We ran r²SCAN+D3(BJ) on a free-standing 2D crystal of HfSSe [P2/m] (3 monolayers) and found that its effective mass of electrons is 0.38 m₀.

We ran DFT (PBE) on the In2PSb (11-20) surface [P3m1] (film 8.9 angstroms in thickness) and found that its EA is 4.0 eV.

We ran DFT (PBE) on the TiNbGe2Si2 (100) surface [C2] (film 6.5 angstroms in thickness) and found that its γ_surf is 1.7 J m-2.

When the (110) surface plane of diamond (C) (H-terminated 6.3 Å slab) is calculated with DFT (PBE), the theoretical electronic band gap is 2.3 eV. When bulk C (diamond, Fd-3m) is measured, the band gap is 5.48 eV (0 K).

When a free-standing 2D crystal of ZrSSe is calculated with DFT (PBE), the ionization energy is 5.8 eV.

When Pt3Ni3Sb2 [P-4m2] is calculated with DFT (PBEsol), the mean density of states in a window of roughly ±0.4 eV centred on EF is 0.814 states/eV per atom.

When Mg3ZnGe2O8 [P-3m1] is calculated with MACE-MPA-0+D3(BJ) (machine-learned potential), the ΔHf is -2.3 eV atom⁻¹.

We ran DFT (PBEsol) on the iridium telluride IrTe2 [C2/m] and found that its volume is 24 Å3/atom. Experimentally, IrTe2 (C2) has a volume of 23.77 Å³/atom (100 K, diffraction).

We ran PBE+rVV10L on the niobium tungsten sulfide NbWS4 [Cm] (remark: doubtful: it includes the strain energy of another functional's geometry) and found that its ΔHf is -1.0 eV atom⁻¹.

We ran PET-OMat-S+D3(BJ) (machine-learned potential) on Pb substituting for Ga in a sheet of InGaSe2 (1 in 9) and found that its energy of substitution is 1.1 eV.

We ran DFT (PBEsol) on the (100) surface plane of gallium aluminum nitride GaAl3N4 [Pmn21] (film 7.8 angstroms in thickness) and found that its mean NN distance is 1.849 Å, its distance between the top and bottom atomic planes of the slab is 6.398 Å and its smallest interatomic separation is 1.790 Å.

When the point defect Bi_Ti in tetragonal perovskite PbTiO3 (1 of 6 replaced) is calculated with PBEsol+U, the total spin moment ms of the cell is 1 Bohr magnetons and the largest local magnetic moment (spin contribution) is 0.249 Bohr magnetons.

When the (11-20) surface plane of indium gallium aluminum arsenide In2GaAl2As5 [R3m] (film 8.3 angstroms in thickness) is calculated with PBEsol+D3(BJ) (remark: doubtful: it includes the strain energy of another functional's geometry), the γ_surf is 0.9 J m-2.

When the (11-20) surface of HgZnSSe [P3m1] (4.1 Å film) is calculated with DFT (PBEsol), the ionization energy is 5.9 eV.

When the neutral point defect H_i in SnSi7C8 [F-43m] (32-atom cell, chemical potentials of the pure elements) is calculated with DFT-LDA, the E_form is 2.4 eV.

We ran optB88-vdW on the Mg2Cd2HgTeSe4 (100) surface [C2] (film 9.7 angstroms in thickness) and found that its theoretical electronic band gap is 1.1 eV.